First-principles data

ZrSnS3 in Pnma by HSE06+D3 (remark: the highest polar mode's) -> TO phonon at Γ 356 cm⁻¹
rutile MgF2 in P42/mnm by r2SCAN+D3 -> electronic permittivity 1.95; vs experiment: electronic permittivity = 1.9 (rutile)
chalcopyrite ZnSnP2 in I-42d by B3LYP -> theoretical least direct gap 1.62 eV; vs experiment: band gap = 1.45 eV (chalcopyrite, 300 K, direct, undoped)
BaSn2S5 in Pccn by RPBE -> volume 28.7 Å³/atom; vs experiment: volume = 25.21 Å³/atom (293 K, diffraction)
cubic FeS2 by optB86b-vdW -> lattice constant a 5.384 Å; vs experiment: a = 5.419 Å (pyrite)
zinc-blende CdSe in F-43m by r2SCANh -> theoretical band gap 1.56 eV; vs experiment: band gap = 1.7 eV (zincblende, 300 K)
KTP-type RbTiO(AsO4) by LDA -> electronic permittivity 3.94
orthorhombic CsPbBr3 in Pnma by revPBE+D3 (remark: of the electrons alone, at long wavelengths) -> refractive index 2.06, birefringence 0.0335
AuBe5-type ZrNi5 by BEEF-vdW -> volume 12.8 Å³/atom
Be4B in P4/nmm by revPBE+D3 -> elastic constant C33 360 GPa, elastic constant C44 205 GPa, elastic constant C66 122 GPa
hcp Gd in P63/mmc by AM05 (remark: in its own antiferromagnetic order) -> net moment 0.00 μB/atom; vs experiment: saturation moment per atom = 7.55 μB (0 K)
rock-salt KCl in Fm-3m, on the r2SCAN+rVV10 structure by r2SCAN+rVV10 with independent particles and G0W0's gap -> electronic permittivity 2.19; vs experiment: electronic permittivity = 2.1 (table mostly at 300 K)
ZrS3 in P21/m by HSE06 -> lattice constant a 5.172 Å, lattice constant b 3.633 Å, lattice constant c 9.690 Å, cell angle β 96.55 degrees; vs experiment: a = 5.111, b = 3.618, c = 8.973 Å (powder XRD at room temperature, on the paper's own axes)
GaF3 in R-3c by B3LYP -> theoretical least direct gap 7.39 eV; vs experiment: band gap = 9.8 eV
HfRh in Pm-3m by r²SCAN -> lattice constant a 3.254 Å; vs experiment: a = 3.227 Å (CsCl type, X-ray diffraction)
skutterudite PrRu4P12 by LDA (remark: 4f moments left out) -> net moment 0.00 μB/atom
Cs2HgSn3Se8 in P212121 by AM05 -> energy of formation -0.61 eV/atom
NaCl-type LaS by SCAN (remark: the same as its TO mode, since it is a metal in this method) -> LO phonon at Γ 257 cm⁻¹
Nd2Ti2O7 in P21 by r2SCANh (remark: 4f levels left out) -> theoretical band gap 4.29 eV
K2O2 in Cmce by HSE06+D3 -> volume 18.0 Å³/atom; vs experiment: volume = 19.10 Å³/atom (diffraction)
Heusler Co2MnGe by HSEsol -> lattice constant a 5.656 Å; vs experiment: a = 5.74 Å (L2_1 Heusler)
pyrochlore Y2Ti2O7 in Fd-3m by PET-OMat, harmonic, on a structure that the potential relaxed and DFT didn't (remark: without LO-TO splitting) -> top optical phonon 751 cm-1
h-HoMnO3 by r2SCAN+D3 (remark: 4f levels left out) -> theoretical band gap 1.01 eV; vs experiment: optical gap = 1.35 eV (powder, absorption edge)
phenacite (Be2SiO4) by HSEsol -> volume 8.7 Å³/atom; vs experiment: volume = 8.75 Å³/atom (298 K, diffraction)